{"formula": "RbNiF6", "sg": "R-3m", "xc": "LDA", "density of states within about 0.2 eV of the Fermi level [states/eV per atom]": 0.838, "spin polarisation near the Fermi level [%]": -73.80, "largest spin moment on one atom [μB]": 0.371}
{"formula": "trigonal VWCN", "sg": "P3m1", "case": "lattice parameters set to NbWCN values", "xc": "r2SCAN", "density of states within about 0.2 eV of the Fermi level [states/eV per atom]": 0.639}
{"formula": "trigonal TiV3In2B2", "sg": "P3m1", "xc": "r2SCAN", "density of states within about 0.2 eV of the Fermi level [states/eV per atom]": 0.435}
{"formula": "trigonal Zn3PrBi2", "sg": "P-3m1", "xc": "r2SCAN", "density of states within about 0.2 eV of the Fermi level [states/eV per atom]": 0.813, "spin polarisation near the Fermi level [%]": 64.60, "largest spin moment on one atom [μB]": 2.122}
{"formula": "tetragonal Ag2CoNiAl4", "sg": "P4mm", "xc": "rVV10", "density of states within about 0.2 eV of the Fermi level [states/eV per atom]": 0.304, "spin polarisation near the Fermi level [%]": 8.81, "largest spin moment on one atom [μB]": 0.557}
{"formula": "trigonal BaCaRu2O6", "sg": "P3m1", "xc": "TPSS", "density of states within about 0.2 eV of the Fermi level [states/eV per atom]": 0.680}
{"formula": "monoclinic C3Si7", "sg": "Cm", "case": "+2.4% biaxial strain parallel to (001)", "xc": "r2SCAN", "density of states within about 0.2 eV of the Fermi level [states/eV per atom]": 0.086, "mean in-plane stress, positive in tension [GPa]": 6.859}
{"formula": "fcc cobalt", "observed": "Co (cubic close-packed (fcc), nanocrystalline, Fm-3m): ordered moment = 1.8 μB (film, 21.6 nm, for Co, 300 K, SQUID magnetometry)", "xc": "HSE06", "density of states within about 0.2 eV of the Fermi level [states/eV per atom]": 0.434, "spin polarisation near the Fermi level [%]": -53.88, "largest spin moment on one atom [μB]": 1.974}
{"formula": "L12 YPt3", "sg": "Pm-3m", "xc": "rev-vdW-DF2", "density of states within about 0.2 eV of the Fermi level [states/eV per atom]": 0.744, "mean Fermi velocity [10⁵ m/s]": 3.936}
{"formula": "monoclinic TiWAl6", "sg": "C2/m", "case": "uniaxially strained by +0.5% along [100]", "xc": "LAK", "density of states within about 0.2 eV of the Fermi level [states/eV per atom]": 0.179}
{"formula": "NiCuAl", "sg": "Imma", "xc": "PBEsol", "density of states within about 0.2 eV of the Fermi level [states/eV per atom]": 0.482}
{"formula": "tetragonal AuCu2Mg", "sg": "I-4m2", "xc": "r2SCAN+SOC", "density of states within about 0.2 eV of the Fermi level [states/eV per atom]": 0.294, "mean Fermi velocity [10⁵ m/s]": 10.81}
{"formula": "NiAs-type aluminum arsenide", "case": "uniaxially strained by -1% along [0001]", "xc": "r2SCAN", "density of states within about 0.2 eV of the Fermi level [states/eV per atom]": 0.135, "energy relative to the unstrained cell [meV/atom]": 0.767, "uniaxial stress, positive in tension [GPa]": -1.582}
{"formula": "monoclinic Sr3Al2In4", "sg": "C2/m", "xc": "SG4", "density of states within about 0.2 eV of the Fermi level [states/eV per atom]": 0.404}
{"formula": "orthorhombic Mn4Co3Al", "sg": "Immm", "xc": "PBEsol", "density of states within about 0.2 eV of the Fermi level [states/eV per atom]": 1.438, "spin polarisation near the Fermi level [%]": -9.31, "largest spin moment on one atom [μB]": 1.689}
{"formula": "orthorhombic ScZr2Cu3Al3", "sg": "Amm2", "xc": "PBEsol+SOC", "density of states within about 0.2 eV of the Fermi level [states/eV per atom]": 0.567}
{"formula": "tetragonal Fe3TlCd2", "sg": "P4/mmm", "xc": "LDA", "density of states within about 0.2 eV of the Fermi level [states/eV per atom]": 0.984, "spin polarisation near the Fermi level [%]": -58.14, "shear modulus (Hill average) [GPa]": 39.71, "Young's modulus (Hill average) [GPa]": 107.4, "elastic constant C11 [GPa]": 192.5, "elastic constant C12 [GPa]": 69.13}
{"formula": "orthorhombic Sc5Sb4S", "sg": "Immm", "case": "-2.4% strain along [010], no Poisson relaxation", "xc": "PBEsol", "density of states within about 0.2 eV of the Fermi level [states/eV per atom]": 0.273, "energy relative to the unstrained cell [meV/atom]": 8.267, "uniaxial stress, positive in tension [GPa]": -4.907}
{"formula": "monoclinic Mo4W5", "sg": "C2/m", "xc": "TM", "density of states within about 0.2 eV of the Fermi level [states/eV per atom]": 0.510}
{"formula": "cubic SrTaO3", "case": "+4.5% (110) biaxial strain, out-of-plane dimension fixed", "xc": "PBEsol", "density of states within about 0.2 eV of the Fermi level [states/eV per atom]": 0.255, "energy relative to the unstrained cell [meV/atom]": 64.52, "mean in-plane stress, positive in tension [GPa]": 15.96}
{"formula": "tetragonal Co2PtPd", "sg": "P4/mmm", "xc": "HSE06", "density of states within about 0.2 eV of the Fermi level [states/eV per atom]": 0.454, "spin polarisation near the Fermi level [%]": -53.62, "largest spin moment on one atom [μB]": 2.377}
{"formula": "trigonal Hf2Pd3Si4", "sg": "P-3m1", "xc": "WC", "density of states within about 0.2 eV of the Fermi level [states/eV per atom]": 0.427}
{"formula": "tetragonal Fe4IrRhSi2", "sg": "P-4m2", "xc": "HSE06", "density of states within about 0.2 eV of the Fermi level [states/eV per atom]": 0.350, "spin polarisation near the Fermi level [%]": -5.22, "largest spin moment on one atom [μB]": 3.216}
{"formula": "NaCl-type gallium telluride", "xc": "vdW-DF3-opt1", "density of states within about 0.2 eV of the Fermi level [states/eV per atom]": 0.406, "mean Fermi velocity [10⁵ m/s]": 11.29}